- Rb3NbTe4 (space group I-43m): GGA-PBEsol reciprocal of the direction-averaged inverse hole effective mass 0.768 m0, c11 26.65 GPa, c12 4.69 GPa, c44 -3.19 GPa
- Pb2ZnS2Se (space group Cmc21): r²SCAN CBM effective mass 0.39 m0
- GaAl2P3 (space group P3m1): MGGAC computed band gap 2.19 eV
- HfZr2Mg3 (space group I4/mmm): r²SCAN cell volume per atom 21.5 Å³/atom
- Pd2Cu13 (space group P-1), -1.5% biaxial strain in the (001) plane: r²SCAN cell volume per atom 11.8 Å³/atom
- CdZn5STe3Se2 (space group Pm), on the lattice of MgZn5STe3Se2: TASK reciprocal of the direction-averaged inverse hole effective mass 0.368 m0
- BaCrS2 (space group P4/nmm), +3% biaxial strain in the (001) plane: HSE magnetic moment 1.00 μB per atom
- HfZrPtS3Se3 (space group Cm): rev-vdW-DF2 median optical transition energy E_med 2.752 eV
- WIrCoCu (space group F-43m): r²SCAN E_form 0.03 eV atom⁻¹
- V2WRu3Si3 (space group Amm2): PET-OMat-S (machine-learned potential) B_0 217 GPa
- CaGaAlSe3Te (space group P1): r²SCAN cell volume per atom 29.4 Å³/atom
- AlGa2N2P (space group Imm2): GGA-PBEsol cell volume per atom 13.7 Å³/atom
- IrPd7 (space group Fm-3m): GFN1-xTB (tight binding) (remark: without LO-TO splitting) highest phonon wavenumber at q = 0 (without LO–TO splitting) 200 cm-1
- 87R-SiC (space group R3m), +1.6% biaxial strain in the (0001) plane: GGA-PBEsol cell volume per atom 10.6 Å³/atom [experimental value: unstrained SiC (R3m): volume 10.34 Å³/atom (diffraction)]
- In6Rh2Pt (space group P-3m1), on the lattice of Mg6Rh2Pt: DFT-LDA density of states N(E) averaged over approximately E_F ± 0.2 eV 0.391 states/eV per atom
- Sn3S4Se2, two-dimensional crystal, +3% biaxial strain in its plane: HSE06@PBE EA 5.12 eV
- TiNb2Mo3 (space group Cmmm), -0.75% biaxial strain in the (010) plane: PBEsol+DMFT largest long-lived d-shell local moment in the paramagnetic state 0.139 μ_B, maximum equal-time d-shell moment 1.768 μ_B, m*/m_band 1.125
- Cu3IrIn8 (space group Pm-3m), at 3 GPa: HISS (remark: doubtful) density of states N(E) averaged over approximately E_F ± 0.4 eV 0.342 states/eV per atom
- fcc Ar (space group Fm-3m): DFT-LDA ν_VRH 0.301 [experimental value: Poisson's ratio 0.27 (solid, 60 K, sonic)]
- CrAl (space group Fd-3m): HSE computed minimum direct band gap 1.847 eV, largest atomic spin magnetic moment 3.082 μ_B
- Ca2AsI (space group P3m1): DFT-LDA cell volume per atom 32.1 Å³/atom [experimental value: Ca2AsI (R-3m): volume 31.10 Å³/atom (diffraction)]
- C4H10NO5Re (space group Pca21), at 0.5 GPa: rVV10 cell volume per atom 9.0 Å³/atom [experimental value: C4H10NO5Re (Pca21) at ambient pressure: volume 9.40 Å³/atom (100 K, diffraction)]
- PtF2 (space group Pa-3): LAK (remark: doubtful: it includes the strain energy of another functional's geometry) E_form -1.05 eV atom⁻¹
- TaMoCo5Pt (space group Amm2): GGA-PBEsol density of states N(E) averaged over approximately E_F ± 0.4 eV 0.870 states/eV per atom, degree of spin polarisation around E_F -6.95 %, largest atomic spin magnetic moment 0.493 μ_B
- Ta2CrRu (space group P4/mmm): HSE E_form -0.25 eV atom⁻¹
- CrV2WN4 (space group P3m1), P3m1 order with 9% unlike pairs: GGA-PBEsol cell volume per atom 8.7 Å³/atom
- LaSiO (space group R-3m): HSE computed minimum direct band gap 1.243 eV
- MnNb2O6 (space group P42/mnm): GGA-PBEsol largest atomic spin magnetic moment 4.005 μ_B
- ordered NbMo0.5W0.5PtAl5 (space group Fmm2), at 10 GPa: r²SCAN computed band gap 0.00 eV
- Pt4Au2Ag3 (space group C2/m): GGA-PBEsol (remark: doubtful) density of states N(E) averaged over approximately E_F ± 0.2 eV 0.563 states/eV per atom
- Pt2NiSi3 (space group R3m), -3% biaxial strain in the (11-20) plane: PET-MAD-S 1.6 (machine-learned potential) E_strained − E_unstrained 12.64 meV/atom, average in-plane stress (tensile positive) -4.023 GPa
- C3H7PO2 (space group P-1), at 1 GPa: HSE06+D3 maximum distance from H to its first-shell neighbors 1.409 Å, ΔV/V_0 -9.542 %